formula; symmetry; case; functional; computed bandgap [eV]; measured
Sr2In6Pb; P-3m1; -; AM05; 0.00; -
α-PbO2-type GeO₂; Pbcn; -; r2SCANh; 3.54; GeO2 (rutile, P42/mnm): band gap 4.68 eV
orthorhombic V₂MoPb; Ama2; -; HSE06; 0.00; -
triclinic Cs₂PbO₂; P1̄; -; HSE06; 2.70; -
rhombohedral HfTaC₂; R3̄m; (101̄0) biaxial strain, ε = -1%; r2SCAN; 0.00; -
triclinic ordered RbAlSe₁.₅S₀.₅; P1; under 1 GPa; DD-RSH-CAM; 4.83; -
cubic BeZn₃S₄; P4̄3m; -; HSE06; 3.96; -
orthorhombic Sn₂MgO₃; Pmn2₁; (001) biaxial strain, ε = +1%; HSE06; 2.05; -
monoclinic Al₅Te₆; C2/m; cell parameters taken from In₅Te₆; r2SCAN-L; 0.00; -
Ag2ZnSnS2Te2; Fmm2; -; BEEF-vdW; 0.00; -
Zn3HgS3Se; Amm2; -; v2-sregTM; 1.24; -
PuSi; Pm-3m; -; PBEsol; 0.00; -
rosiaite (PbSb₂O₆); -; under 7.5 GPa; HSE06@PBE; 2.86; PbSb2O6 (P-31m): optical gap 3.54 eV (taking the edge as indirect, at an unstated temperature, by diffuse reflectance, on a powder)
orthorhombic Ga₂AlAs₃; Cmc2₁; -; HSE06; 1.74; -
monoclinic Be₂F₃I; Cm; -; r2SCAN+D3(BJ); 5.55; -
antiperovskite Ti₃InN; -; (111) biaxial strain, ε = -1.2%; HSE06; 0.00; -
MoO₃-II; P2₁/m; uniaxial strain ∥ [100]: -1.5%; rev-vdW-DF2; 1.45; unstrained MoO3 (Pnma): optical gap 3.05 eV (direct edge, optical spectra)
Fe3Al; Fm-3m; +1.5% uniaxial strain along [110]; HSEsol; 0.00; unstrained Fe3Al (Fm-3m): band gap 0 eV (metallic, no gap)
tetragonal GdCoPb₅; P4/mmm; -; HISS; 0.00; -
tetragonal In₄Ga₂P₃As₃; P4̄m2; -; TPSSh; 0.88; -
C4H4TlI3N2; P-1; -1.5% uniaxial strain along [010]; r2SCAN+D3(BJ)+SOC; 2.02; -
tetragonal Ti₂TaCo; I4/mmm; -; r2SCAN; 0.00; -
orthorhombic PtPdNi₅; Imm2; -; r2SCAN; 0.00; -
trigonal MgPbZn₄Te₆; P3m1; cell parameters taken from MgHgZn₄Te₆; DD-r2SCANH; 1.72; -